At the PBE level, rhombohedral Pb2TeS in R-3m, #166 shows an atomic volume of 31.0 Å3/atom. According to r²SCAN, hexagonal Nb5C6 in P63/mcm, #193 has an atomic volume of 12.0 Å3/atom. At the LDA level, tetragonal Ru3Ga in I4/mmm, #139 shows an atomic volume of 13.3 Å3/atom. At the CHGNet 0.3.0 (machine-learned potential) level, cubic FeIr3 in Pm-3m, #221 (remark: not the ground state) shows an atomic volume of 13.7 Å3/atom. According to PBE+D3(BJ), 1T-hafnium(IV) sulfide in P-3m1, #164 (+0.8% isotropic strain within the (0001) plane) has an atomic volume of 21.8 Å3/atom. According to PBE, trigonal GaIn2P2As in P3m1, #156 has an atomic volume of 25.8 Å3/atom. According to PET-OMAD-S (machine-learned potential), tetragonal Sr2TiSnO6 in P4/mmm, #123 (P = 2 GPa) has an atomic volume of 12.4 Å3/atom. At the PBE+D3(BJ) level, TaMoS2Se2 in P3m1 (at 6 GPa) shows an atomic volume of 17.7 Å3/atom. At the PBEsol level, cubic manganese aluminum (MnAl) in Pm-3m, #221 shows an atomic volume of 12.4 Å3/atom. According to MACE-MPA-0+D3(BJ) (machine-learned potential), tetragonal barium aluminum tantalate (Ba2AlTaO6) in P4/mmm, #123 has an atomic volume of 13.1 Å3/atom. According to PBE, monoclinic Ru2GeSi in P21, #4 has an atomic volume of 14.0 Å3/atom. At the r²SCAN level, trigonal In2AsSb in P3m1, #156 shows an atomic volume of 31.8 Å3/atom. At the PBE level, Cu3CSe in Amm2 (-0.8% uniaxial strain along [010]) shows an atomic volume of 13.0 Å3/atom. According to PBEsol, trigonal ZrMo3C2N2 in P-3m1, #164 (+2% isotropic strain within the (11-20) plane) has an atomic volume of 11.0 Å3/atom. At the SevenNet-0 (machine-learned potential) level, Cu5NiSn2 in Pmm2 shows an atomic volume of 14.1 Å3/atom. According to MACE-MPA-0 (machine-learned potential), rhombohedral BaSc2TiO6 in R32, #155 has an atomic volume of 13.7 Å3/atom. According to GFN1-xTB (tight binding), trigonal Ge5Si2C in P3m1, #156 (-1% isotropic strain within the (0001) plane) has an atomic volume of 20.6 Å3/atom. At the PBE+D3(BJ) level, trigonal WMoSSe3 in P3m1, #156 (-3% isotropic strain within the (0001) plane) shows an atomic volume of 18.3 Å3/atom. At the r²SCAN+rVV10 level, TaZr3N4 in R-3m shows an atomic volume of 11.6 Å3/atom. According to r²SCAN, orthorhombic BaSrNbTiO6 in Pmmm, #47 has an atomic volume of 13.0 Å3/atom. According to r²SCAN, monoclinic AuCu2Sn3 in Cm, #8 has an atomic volume of 20.1 Å3/atom. At the PBE level, monoclinic HfZrTi2Si4 in Pm, #6 (+0.5% isotropic strain within the (001) plane) shows an atomic volume of 16.4 Å3/atom. Experimentally, unstrained Cs2CuNbSe4 (Fddd) has a volume of 33.39 Å³/atom (293 K, diffraction). At the PET-OMat-S (machine-learned potential) level, orthorhombic Cs2CuNbSe4 in Fddd, #70 (under uniaxial strain of +3% in the [001] direction) shows an atomic volume of 36.1 Å3/atom. According to PBEsol, monoclinic IrPdNi2Si2Ge2 in Pm, #6 has an atomic volume of 13.8 Å3/atom. According to PBE, cubic AuZn2 in Fm-3m, #225 has an atomic volume of 19.0 Å3/atom. According to SevenNet-l3i5 (machine-learned potential), trigonal MgSnAs2 in P3m1, #156 has an atomic volume of 28.5 Å3/atom. According to PBEsol, tetragonal RbLaAu4O8 in I-4, #82 (-2.4% isotropic strain within the (001) plane) has an atomic volume of 13.9 Å3/atom. At the PET-OMat-S (machine-learned potential) level, rhombohedral Ge3Si3N8 in R3, #146 shows an atomic volume of 10.7 Å3/atom. According to PBE, Tl5RbCl5Br in Pmmm (-1.6% biaxial strain in the (001) plane) has an atomic volume of 35.4 Å3/atom. According to PBE, rhombohedral Mn2Pt2GaBi in R3m, #160 (ferromagnetically ordered) has an atomic volume of 19.9 Å3/atom. At the PET-OMAD-S (machine-learned potential) level, Li2InSn in Fm-3m shows an atomic volume of 19.0 Å3/atom. Experiment gives Na2MnCl4 (Pbam) a volume of 22.66 Å³/atom (diffraction). At the RPBE level, orthorhombic Na2MnCl4 in Pbam, #55 (spin polarisation off) shows an atomic volume of 22.6 Å3/atom.